Mg3Ni2Mn (P4/mmm) | DFT (PBEsol) (remark: not the ground state) | formation energy: 0.1 eV atom⁻¹
AgHF2 (silver bifluoride) (P63/mmc), (0001)-plane biaxial strain: +1.6% | MS1 (remark: doubtful) | hole effective mass (harmonic mean over directions): 5.116 m_0
Al4PtCoRh2 (R-3m), +2% biaxial strain parallel to (0001), zero out-of-plane strain | MACE-MPA-0 (machine-learned potential) | strain-induced change in total energy: 14.10 meV atom⁻¹ | average in-plane stress (σ_xx + σ_yy)/2 (tensile > 0): 7.953 GPa
AgCa2 (I4/mmm) | r2SCAN-L | electronic density of states near the Fermi level (within about 0.2 eV): 0.922 states/eV per atom | mean magnitude of the group velocity on the Fermi surface: 4.281 10⁵ m/s
NpNa4O5 (I4/m) | DFT (r2SCAN) | formation energy: -2.4 eV atom⁻¹ [experimental value: formation enthalpy = -2300 kJ/mol, or -2.4 eV/atom (298.15 K, solution calorimetry)]
Co5Pt4Ni (P3m1) | MACE-MPA-0 (machine-learned potential) | elastic tensor component C44: 40.31 GPa | Poisson's ratio from the Hill-averaged bulk and shear moduli: 0.352 | speed of sound (longitudinal, polycrystalline): 4.711 km/s | polycrystalline shear wave velocity: 2.250 km/s | θ_D from the mean sound velocity: 318.0 K
ZnPd6Ta (P4/mmm), P = 12 GPa | DFT (r2SCAN) | volumetric change: -5.264 %
Co4V3TaGe4 (P-1) | DFT (PBEsol) | electronic density of states near the Fermi level (within about 0.4 eV): 0.822 states/eV per atom | energy relative to the ordered Pm structure: 0.217 meV atom⁻¹
Ca4SrTe5 (R-3m) | PET-MAD-S 1.6 (machine-learned potential) | formation energy: -2.0 eV atom⁻¹
Cr2MnGeS6 (R3), 100% unlike-species pairs, R3 ordering | DFT (r2SCAN) | net magnetic moment μ: 1.1 Bohr magnetons per atom
InTlK4Cl6 (C2/m), +1.5% biaxial strain parallel to (010), zero out-of-plane strain | DFT (r2SCAN) | theoretical direct gap E_g,dir: 3.836 eV
Pt3Co (P4/nmm), cell parameters taken from CoMn3 | r2SCAN+rVV10 | net magnetic moment μ: 0.5 Bohr magnetons per atom [experimental value: unstrained Co0.25Pt0.75 (Pm-3m): saturation moment per atom = 0.7 μB]
W2TaS4Se2 (Cm) | rev-vdW-DF2 | electronic density of states near the Fermi level (within about 0.2 eV): 0.354 states/eV per atom
AlTi5 (Cmmm), (001)-plane biaxial strain: -0.8% | DFT (PBEsol) (remark: doubtful: the average over energy may be far from the value at the Fermi level itself, and can even change the other way) | electronic density of states near the Fermi level (within about 0.2 eV): 1.261 states/eV per atom
AlPtCr (P63/mmc) | DFT (PBEsol) (remark: not the ground state) | elastic tensor component C13: 71.38 GPa | elastic tensor component C33: 158.7 GPa | elastic tensor component C44: 31.32 GPa | maximum local spin moment: 2.846 Bohr magnetons | Poisson's ratio from the Hill-averaged bulk and shear moduli: 0.333 | speed of sound (longitudinal, polycrystalline): 4.466 km/s
Ta5WV4 (P4/mmm) | DFT (PBEsol) | theoretical energy band gap: 0.0 eV